{"formula": "Au8In(100) slab", "sg": "C2/m, #12", "case": "4.3 Å film", "xc": "HSE12s", "remark": "doubtful", "E_vac − EF [eV]": 4.92}
{"formula": "Ca5Au4In", "sg": "P4/mmm, #123", "xc": "PET-OMAD-S (machine-learned potential)", "formation energy per atom [eV/atom]": -0.70}
{"formula": "CoPS", "sg": "Pmn21", "case": "(010) surface, 13.1 Å film", "xc": "DFT-r2SCAN", "E_vac − EF [eV]": 5.19}
{"formula": "CaMgGa2(110) slab", "sg": "Fm-3m, #225", "case": "9.8 Å film", "xc": "DFT-r2SCAN", "E_surf [J/m2]": 0.66}
{"formula": "Ti2Pt3Cu3", "sg": "R32, #155", "xc": "DFT-r2SCAN", "electronic density of states near the Fermi level (within about 0.2 eV) [states/eV per atom]": 0.398}
{"formula": "Ga2Al2AsSb3", "sg": "P1", "case": "neutral Al vacancy (next to 2 As and 2 Sb), 32-atom cell", "xc": "DFT (LDA)", "calculated widest DOS gap near the Fermi level EF [eV]": 0.545, "calculated E_LUMO − E_HOMO [eV]": 0.000}
{"formula": "ZrTiNbSb", "sg": "I4/mmm, #139", "xc": "WC", "remark": "doubtful: it includes the strain energy of another functional's geometry", "formation energy per atom [eV/atom]": -0.38}
{"formula": "FrZnBi", "sg": "P-6m2", "case": "(11-20) surface, 7.0 Å film", "xc": "optPBE-vdW", "ionization potential (IP) [eV]": 3.61}
{"formula": "CeSi", "sg": "Pnma, #62", "xc": "MS0", "calculated electronic band gap [eV]": 0.00, "experimental value": "band gap 0 eV (FeB type, a metal, no gap)"}
{"formula": "Cu3SbSe4", "sg": "I-42m, #121", "case": "silver at the copper position (site 1 of 2), 1 in 12", "xc": "DFT-HSE06", "remark": "doubtful: it includes the strain energy of another functional's geometry", "energy of substitution [eV]": 0.26}
{"formula": "In2B25P27", "sg": "I-4m2, #119", "case": "middle pair", "xc": "GFN1-xTB (tight binding)", "E(pair) − E(isolated defects) [eV]": -0.965}
{"formula": "YIrGe(110) slab", "sg": "Pnma, #62", "case": "7.2 Å film", "xc": "DFT-PBEsol", "E_surf [J/m2]": 1.95}
{"formula": "ScSb", "sg": "P63/mmc, #194", "case": "neutral antimony self-interstitial, 32-atom cell, Sb-rich", "xc": "OFR2", "remark": "doubtful: it includes the strain energy of another functional's geometry", "ΔEf [eV]": 2.34}
{"formula": "RhGe4", "sg": "P3121, #152", "xc": "r²SCAN+rVV10", "volume per atom [Å³/atom]": 17.3}
{"formula": "In2S3", "sg": "R-3c, #167", "case": "tellurium at the indium position, 1 in 16", "xc": "DFT-HSE06", "calculated widest DOS gap near the Fermi level EF [eV]": 1.373, "calculated E_LUMO − E_HOMO [eV]": 0.000, "experimental value": "undoped In2S3 (I41/amd): band gap 2.12 eV (powder, optical characterisation)"}
{"formula": "ScAgSe2", "sg": "P-3m1", "xc": "DFT-PBEsol", "C44 [GPa]": 19.30, "Poisson's ratio from the Hill-averaged bulk and shear moduli": 0.349, "longitudinal wave speed cL in a polycrystal [km s⁻¹]": 4.203, "transverse sound velocity vt of the polycrystalline aggregate [km s⁻¹]": 2.022, "Debye temperature (elastic) [K]": 246.1}
{"formula": "Bi2O2Se", "sg": "I4/mmm", "xc": "DFT-PBEsol", "volume per atom [Å³/atom]": 18.2, "experimental value": "volume 18.49 Å³/atom (diffraction)"}
{"formula": "Fe7Ir", "sg": "I4/mmm", "case": "neutral Fe vacancy (site 3 of 3), 32-atom cell, Ir-rich", "xc": "DFT-PBEsol", "ΔEf [eV]": 2.20}
{"formula": "Ba9In4N", "sg": "P-1, #2", "case": "neutral barium-on-indium antisite, 28-atom cell, from the pure elements", "xc": "MACE-MPA-0 (machine-learned potential)", "ΔEf [eV]": 1.25}
{"formula": "HfRh2Zn", "sg": "P4/mmm, #123", "case": "neutral carbon in an interstitial position, 32-atom cell", "xc": "EV93", "electronic density of states near the Fermi level (within about 0.4 eV) [states/eV per atom]": 0.282}
{"formula": "TiV3", "sg": "Cmcm, #63", "xc": "PET-OMat-S (machine-learned potential)", "volume per atom [Å³/atom]": 14.4}
{"formula": "CaPdCuGa", "sg": "R3m, #160", "case": "neutral missing palladium atom, 32-atom cell, from the pure elements", "xc": "DFT-r2SCAN", "ΔEf [eV]": 1.48}
{"formula": "DyPtGa(001) slab", "sg": "Pnma, #62", "case": "3.8 Å film", "xc": "DFT-PBEsol", "E_surf [J/m2]": 1.29}
{"formula": "YCu2Sb2S2O4", "sg": "I4/mmm, #139", "case": "neutral missing antimony atom, 44-atom cell, from the pure elements", "xc": "PET-OMat-S (machine-learned potential)", "remark": "doubtful: it includes the strain energy of another functional's geometry", "ΔEf [eV]": 2.96}